Within PBE0@PBE, a two-dimensional structure of BiInSe₂Te (biaxial strain ε_∥ = -1%) is found to have a theoretical band gap E_g of 2.00 eV.
Within DFT-PBEsol, In4AlPSb4 (P4mm) (at 4 GPa) is found to have a density of states N(E) averaged over approximately E_F ± 0.2 eV of 0.509 states/eV per atom.
Within DFT-PBE, Sc₂InGaO₆ (P-3m1) (+2% biaxial (0001) strain at constant perpendicular cell length) is found to have a theoretical direct gap E_g,dir of 1.886 eV.
Within PBE+D3(BJ), NbSnS₃Se (P3m1) is found to have a V/N of 21.3 Å3/atom.
ThSbS (P4/nmm) (constrained to the ThSbSe lattice) was studied in r²SCAN+SOC (remark: doubtful), where its density of states N(E) averaged over approximately E_F ± 0.2 eV equals 0.431 states/eV per atom.
Li₂TaNbO₆ (R3) (+1.5% biaxial (11-20) strain at constant perpendicular cell length) was studied in HSE06@PBE, where its theoretical band gap E_g equals 5.37 eV.
A sheet of Sb2SeTe2 (-0.5% biaxial strain in its plane) was studied in DFT-PBE, where its theoretical band gap E_g equals 0.82 eV.
ordered Ge₀.₂₅Si₀.₇₅C (P3m1) ((0001)-plane biaxial strain: -0.5%) was studied in GFN1-xTB (tight binding), where its V/N equals 11.4 Å3/atom.
Within MS2, Rb2Na2PBr (P4mm) is found to have an electron effective mass of 0.20 m_0.
Within vdW-DF2, NbW₃S₇Se (Pm) (uniaxially strained by -0.75% along [010]) (remark: doubtful) is found to have a density of states N(E) averaged over approximately E_F ± 0.4 eV of 0.237 states/eV per atom.
Within r²SCANh, Al4SbAs3 (P-43m) is found to have a theoretical band gap E_g of 1.57 eV.
NbW₂MoSe₈ (Pmm2) (uniaxially strained by +3% along [001]) was studied in PBE+D3(BJ), where its largest Se–ligand distance in the first coordination shell equals 2.605 Å and its average strain perpendicular to the loading direction equals -0.535 %.
Within DFT-PBEsol, RuCo₃Ge₂Si₂ (Cm) is found to have a formation enthalpy of -0.38 eV per atom.
Within PET-OMat-S (machine-learned potential), ZrNiGe₂ (Pmc2₁) is found to have a formation enthalpy of -0.34 eV per atom.
Within DFT-PBE, Co₄NiSi₁₀ (C2/m) (uniaxially strained by -2.4% along [010]) is found to have a density of states N(E) averaged over approximately E_F ± 0.4 eV of 0.289 states/eV per atom, an energy relative to the unstrained structure of 4.381 meV atom⁻¹ and a uniaxial normal stress (compression negative) of -4.351 GPa.
CaSO₄ (anhydrous calcium sulfate) (Cmcm) was studied in DFT-PBEsol, where its V/N equals 13.8 Å3/atom. Experimentally, CaSO4 (Cmcm) has a volume of 12.71 Å³/atom (diffraction).
Within SevenNet-0 (machine-learned potential), HfTi₆N₇ (C2/m) (uniaxially strained by -1.6% along [001]) is found to have an energy relative to the unstrained structure of 1.787 meV atom⁻¹ and a uniaxial normal stress (compression negative) of -3.569 GPa.
CdSnS₂ (R3m) (uniaxially strained by -0.75% along [1-100]) was studied in r²SCAN+rVV10, where its electron effective mass equals 0.37 m_0.
TaVO5 (P21/m) (+1.2% biaxial strain in the (001) plane) was studied in DFT-PBE, where its V/N equals 13.3 Å3/atom. Experimentally, unstrained TaVO5 (Pnma) has a volume of 16.19 Å³/atom (diffraction).
Within PET-MAD-S 1.6 (machine-learned potential), MgHfHg₆ (P-6m2) (uniaxially strained by -1.5% along [0001]) is found to have a V/N of 21.5 Å3/atom.
Within MACE-MPA-0+D3(BJ) (machine-learned potential), GaAlO₃ (Pmn2₁) is found to have a formation enthalpy of -2.52 eV per atom.
Within RPBE, NaMgSb (P4/nmm) is found to have a theoretical direct gap E_g,dir of 1.195 eV.
Within r²SCAN+D3(BJ), Cd₂GeZnSe₄ (Amm2) (under 6 GPa pressure) is found to have a density of states N(E) averaged over approximately E_F ± 0.2 eV of 0.119 states/eV per atom.
Within AM05, Co₃Cu (I4/mmm) ((110)-plane biaxial strain: +1.6%) is found to have a density of states N(E) averaged over approximately E_F ± 0.2 eV of 1.337 states/eV per atom, a ⟨v_F⟩ of 2.372 10⁵ m/s, a spin polarization P close to the Fermi level of -76.50 % and a largest single-site spin moment (m_max) of 1.662 μB.
HgSn₃S₄ (R-3m) was studied in MACE-MPA-0 (machine-learned potential), where its formation enthalpy equals -0.31 eV per atom.
NbVO₅ (Cm) (-3.6% biaxial (001) strain at constant perpendicular cell length) was studied in HSE06+D3(BJ)-ATM, where its theoretical band gap E_g equals 3.24 eV.
Within DFT-PBEsol, CoAgCu (Imm2) (at 3 GPa) is found to have a magnetic moment per atom of 0.52 μ_B/atom.
Ta3NbC4 (C2/m) (C2/m order with 46% unlike pairs) was studied in MACE-MPA-0 (machine-learned potential), where its modulus of rigidity (Hill average) equals 207.6 GPa, its E_Hill equals 525.2 GPa, its Γ-point frequency of the computational cell's topmost phonon branch equals 683.5 cm^-1 and its E_rel (reference: C2/m ordering, 42% unlike pairs) equals 0.728 meV atom⁻¹.
K2NiF4-type distrontium stannate (I4/mmm) ((100)-plane biaxial strain: -1.2%) was studied in DFT-PBE, where its theoretical band gap E_g equals 3.07 eV. Experiment gives unstrained Sr2SnO4 (Cmce) an optical gap of 4.6 eV (roughly, at an unstated temperature, by optical absorption).
BaMgTi2O6 (Pmm2) was studied in DFT-PBE (remark: without LO-TO splitting), where its highest phonon wavenumber at q = 0 (without LO–TO splitting) equals 790 cm^-1.
Within DFT-PBE, InGaAlN₃ (Cm) (uniaxially strained by +1% along [100]) is found to have an energy relative to the unstrained structure of 0.827 meV atom⁻¹ and a uniaxial normal stress (compression negative) of 2.179 GPa.
K₂ReBr₆ (dipotassium hexabromorhenate) (Fm-3m) (constrained to the K₂ReCl₆ lattice) was studied in DFT-PBEsol, where its magnetic moment per atom equals 0.33 μ_B/atom.